InGa2P3 (P63mc, no. 186)
functional: r2SCAN meta-GGA
volume: 22.0 Å³/atom

Pb3S2Se (P-3m1, no. 164), -0.75% [0001] uniaxial strain
functional: GGA-PBEsol
remark: without LO-TO splitting
highest zone-center phonon frequency: 228 cm-1

Ba2ZrTiO6 (P4/mmm)
functional: r2SCAN meta-GGA
lattice constant a: 5.784 Å
lattice constant c: 4.127 Å
density: 6.130 g/cm³
mean distance to the nearest neighbour: 2.187 Å
shortest distance from Ba to its first shell of neighbours: 2.892 Å
longest distance from Ba to its first shell of neighbours: 2.906 Å

Cu4NH (P-43m), -2.4% biaxial strain in the (001) plane
functional: PET-OMat-S (machine-learned potential)
remark: without LO-TO splitting
highest zone-center phonon frequency: 1254 cm-1

MgCdF4 (Cmmm, no. 65), biaxial ε∥ = -0.5%, (001) plane
functional: GGA-PBEsol
longest distance from Cd to its first shell of neighbours: 2.223 Å
strain normal to the (001) plane: 0.464 %

Ga2TeSe (P-6m2, no. 187)
functional: PBE+D3(BJ)
remark: without LO-TO splitting
highest zone-center phonon frequency: 294 cm-1

CuCrO2 (C2/m, no. 12), biaxial ε∥ = +1%, (001) plane
functional: PW91
net magnetic moment: 0.00 μB/atom

Y2GaAlO6 (Cm, no. 8)
functional: GGA-PBE
calculated band gap: 3.91 eV

Co3Pt2Pd (P4/mmm, no. 123), +1.6% [110] uniaxial strain
functional: SevenNet-l3i5 (machine-learned potential)
volume: 13.6 Å³/atom

Sn2Hf2S7Se (P3m1)
functional: SCAN
remark: doubtful: it includes the strain energy of another functional's geometry
formation energy: -1.12 eV/atom

Sc2In2GaN5 (R3m, no. 160)
functional: GGA-PBEsol
mean electron effective mass: 0.35 m_e

CaMgS2 (R-3m)
functional: MACE-MPA-0 (machine-learned potential)
formation energy: -1.78 eV/atom

PdFe (P-6m2, no. 187)
functional: GGA-PBEsol
remark: doubtful
density of states within about 0.2 eV of the Fermi level: 0.887 states/eV per atom

PtCuAl2 (P2/m, no. 10), biaxial ε∥ = +3%, (001) plane
functional: GGA-PBEsol
density of states within about 0.2 eV of the Fermi level: 0.345 states/eV per atom
mean Fermi velocity: 7.125 10⁵ m/s
energy relative to the unstrained cell: 20.30 meV/atom
mean in-plane stress, positive in tension: 7.407 GPa

InGa3Se2S2 (P3m1, no. 156), biaxial ε∥ = -2.25%, (0001) plane
functional: TPSS
calculated smallest direct gap: 1.575 eV

TiGeSi (F222, no. 22)
functional: SevenNet-l3i5 (machine-learned potential)
formation energy: -0.49 eV/atom

Ti3SiO8 (C2/m, no. 12), biaxial ε∥ = -0.8%, (001) plane
functional: GGA-PBE
longest distance from Ti to its first shell of neighbours: 2.006 Å
strain normal to the (001) plane: 0.897 %

TaNbAl6 (Cmmm, no. 65)
functional: GGA-PBEsol
density of states within about 0.2 eV of the Fermi level: 0.136 states/eV per atom
shear modulus (Hill average): 110.3 GPa
Young's modulus (Hill average): 260.7 GPa
Poisson's ratio (Hill average): 0.182
longitudinal speed of sound in a polycrystal: 6.997 km/s
transverse speed of sound in a polycrystal: 4.364 km/s

CsCl-type CoFe
functional: r2SCAN meta-GGA
net magnetic moment: 2.41 μB/atom
lab value: saturation moment per atom = 2.42 μB (magnetization)

SnSi4Ge5 (I-4), +0.5% uniaxial strain along [001]
functional: GLLB-SC
calculated smallest direct gap: 1.540 eV

ScGaAl2N4 (Cm, no. 8)
functional: PET-OMat-S (machine-learned potential)
bulk modulus: 167 GPa

CrMnPBi (P3m1)
functional: GGA-PBE
density of states within about 0.2 eV of the Fermi level: 0.694 states/eV per atom
mean Fermi velocity: 2.967 10⁵ m/s
spin polarisation near the Fermi level: -5.29 %
largest spin moment on one atom: 2.392 μB

BaCaHf2O6 (Fm-3m, no. 225), in the BaCaTi2O6 lattice
functional: r2SCAN meta-GGA
remark: doubtful
hole mass (harmonic mean over directions): 0.556 m_e

CsLuZr2O6 (Amm2, no. 38), P = 1.5 GPa
functional: r2SCAN meta-GGA
mean electron effective mass: 1.19 m_e